Computed values

We ran DFT (r2SCAN) on YPd6As4 (P-6m2) and found that its perceptual lightness L* is 72, its CIELAB red-green coordinate a* is 6, its CIELAB b* (+ yellow, − blue) is 3 and its chroma (C*_ab) is 6.
We ran r2SCAN+rVV10 on alpha-HgI2 (P42/nmc) and found that its C11 is 32.0 GPa, its C12 is 5.9 GPa, its C13 is 12.1 GPa, its C33 is 16.4 GPa, its C44 is 6.0 GPa and its C66 is 2.4 GPa.
When the yttrium iridium platinum silicide YIrPtSi2 (P4/nmm, #129) is calculated with DFT (r2SCAN), the n(Y 4d) per atom summed over filled states is 2.1, the occupied Y 4d band center relative to the Fermi level is -3.08 eV, the n(Ir 5d) per atom summed over filled states is 8.1, the occupied Ir 5d band center relative to the Fermi level is -3.66 eV, the n(Pt 5d) per atom summed over filled states is 8.9 and the occupied Pt 5d band center relative to the Fermi level is -4.91 eV.
When Ti3GaCN (P-3m1) is calculated with DFT (r2SCAN), the real dielectric function ε_1(633 nm) is 2.1 and the absorptive part ε_2 of the complex permittivity for 633 nm light is 21.
We ran r2SCAN+rVV10 shifted to the HSE06 gap on Cs2AgPuI6 (C2/m) and found that its computed absorption threshold measured from the band-gap energy is 0.19 eV, its E_onset (direct absorption, α = 10/μm) is 4.62 eV, its linear absorption coefficient (direct transitions, 589 nm) is 0.00 per μm and its ideal solar conversion efficiency of a 0.5 micron thick PV cell without phonon-assisted absorption is 5.6 %.
We ran DFT (r2SCAN) on Ca2Ni4GeP3 (P-4m2, #115) and found that its E_form is -0.80 eV per atom.
When the silver iron iodide Ag2FeI4 (I-42m, #121) is calculated with r2SCAN+U+rVV10, the mean atomic volume is 35.7 Å^3/atom.
When the Ca-Sc-Au-Sn compound CaScAuSn (F-43m, #216) is calculated with DFT (r2SCAN), the n(Sc 3d) per atom summed over filled states is 1.8, the occupied Sc 3d band center relative to the Fermi level is -2.21 eV, the n(Au 5d) per atom summed over filled states is 9.7, the occupied Au 5d band center relative to the Fermi level is -4.87 eV, the n(Sn 5s) per atom summed over filled states is 1.6 and the occupied Sn 5s band center relative to the Fermi level is -7.75 eV.
When Sc3CSF (P21/m, #11) is calculated with DFT (r2SCAN), the E_form is -1.92 eV per atom.
When Ba3AsN (P63/mmc, #194) is calculated with r2SCAN+rVV10, the computed band gap E_g is 1.06 eV.
We ran DFT (r2SCAN) on Co2TaGa (P63/mmc) and found that its mean atomic volume is 13.5 Å^3/atom. Measurements on Co2TaGa (Fm-3m) find a volume of 12.99 Å³/atom (diffraction).
We ran DFT (r2SCAN) on the La-Pt-Ga compound LaPtGa3 (I-4m2, #119) and found that its imaginary part of the interband dielectric function at 0.5 eV is 51, its imaginary part of the interband dielectric function at 0.75 eV is 37, its imaginary part of the interband dielectric function at 1 eV is 30, its imaginary part of the interband dielectric function at 1.25 eV is 20, its imaginary part of the interband dielectric function at 1.5 eV is 19 and its imaginary part of the interband dielectric function at 2 eV is 19.
When CsCuZrTeSe2 (Cmcm, #63) is calculated with r2SCAN+rVV10, the average QTAIM charge of Cs is 0.79 e, the average QTAIM charge of Cu is 0.25 e, the average QTAIM charge of Zr is 1.96 e, the average QTAIM charge of Te is -0.84 e and the average QTAIM charge of Se is -1.08 e.
We ran r2SCAN+rVV10 on TlSb3S5 (P21/c, #14) and found that its formation energy relative to the convex hull is 0.0 meV/atom, its atomisation energy per atom is 3.27 eV per atom, its theoretical density is 5.22 g/cc and its heat of formation with spin-orbit effects included is -0.341 eV per atom.
When BaCu2GeSe4 (I222, #23) is calculated with r2SCAN+rVV10, the computed min. direct gap is 0.27 eV. Experimentally, BaCu2GeSe4 (P3121) has a band gap of 1.88 eV (powder).
When the Ti-Ni-Zn compound TiNi2Zn (Fm-3m, #225) is calculated with DFT (r2SCAN), the imaginary part of the interband dielectric function at 3 eV is 26 and the imaginary part of the interband dielectric function at 5 eV is 6.0.